First-principles data

Within r²SCAN, ordered Sc0.75Al0.25N (I4/mmm) (remark: without LO-TO splitting) is found to have a highest optical phonon frequency at Γ of 613 cm-1.

Within MACE-MPA-0 (machine-learned potential), CdHgZn2S4 (P3m1) (remark: without LO-TO splitting) is found to have a highest optical phonon frequency at Γ of 311 cm-1.

Within PET-MAD-S 1.6 (machine-learned potential), MgGeN2 (magnesium germanium nitride) (P3m1) (remark: without LO-TO splitting) is found to have a highest optical phonon frequency at Γ of 851 cm-1.

YIr2Si2 (I4/mmm) was studied in SevenNet-0 (machine-learned potential) (remark: without LO-TO splitting), where its highest optical phonon frequency at Γ equals 413 cm-1.

Within PET-OMAD-S (machine-learned potential), ordered Sn0.25Si0.75C (Cm) (remark: without LO-TO splitting) is found to have a highest optical phonon frequency at Γ of 1139 cm-1.

Within PBEsol, RbAgI2 (P-3m1) (under 1 GPa pressure) (remark: without LO-TO splitting) is found to have a highest optical phonon frequency at Γ of 106 cm-1.

Within PET-MAD-S 1.6 (machine-learned potential), RhAl3 (Pm-3m) (remark: without LO-TO splitting) is found to have a highest optical phonon frequency at Γ of 392 cm-1.

Within PET-MAD-S 1.6 (machine-learned potential), In3AlPAs3 (P3m1) (remark: without LO-TO splitting) is found to have a highest optical phonon frequency at Γ of 414 cm-1.

Within EAM (force field), NiAl5 (Amm2) (remark: doubtful: it relaxed to a cell whose proportions differ from the given one's by over 8%; without LO-TO splitting) is found to have a highest optical phonon frequency at Γ of 289 cm-1.

ordered Ta0.5Nb0.5C (P4/mmm) was studied in PBE (remark: without LO-TO splitting), where its highest optical phonon frequency at Γ equals 593 cm-1.

Within PET-OMat-S (machine-learned potential), Cu2ZnGeTe4 (I-42m) (+3% uniaxial strain along [001], other dimensions held) (remark: without LO-TO splitting) is found to have a highest optical phonon frequency at Γ of 205 cm-1.

Within SevenNet-0 (machine-learned potential), LaLuAl2O6 (I-42m) (remark: without LO-TO splitting) is found to have a highest optical phonon frequency at Γ of 739 cm-1.

Experimentally, unstrained PbTiO3 (tetragonal perovskite, P4mm) has a highest zone-centre phonon of 626.8 cm⁻¹ (ceramic, 300 K, unpolarised Raman). tetragonal lead titanium oxide (+1.6% (001) biaxial strain, out-of-plane dimension fixed) was studied in PET-MAD-S 1.6 (machine-learned potential) (remark: without LO-TO splitting), where its highest optical phonon frequency at Γ equals 715 cm-1.

In experiments on HfO2 (monoclinic, P21/c), the highest zone-centre phonon is 774 cm⁻¹ (highest Raman-active mode, Raman spectroscopy). t-hafnium dioxide was studied in r²SCAN (remark: without LO-TO splitting), where its highest optical phonon frequency at Γ equals 676 cm-1.

In experiments on unstrained CuInSe2 (I-42d), the highest zone-centre phonon is 212 cm⁻¹ (unpolarised far-infrared reflectivity). CuInSe2 (copper indium selenide) (P-4m2) (uniaxially strained by +3% along [001]) was studied in optB88-vdW (remark: without LO-TO splitting), where its highest optical phonon frequency at Γ equals 202 cm-1.

Within rVV10, ordered Nb0.5Ta0.5 (Pm-3m) (remark: without LO-TO splitting) is found to have a highest optical phonon frequency at Γ of 194 cm-1.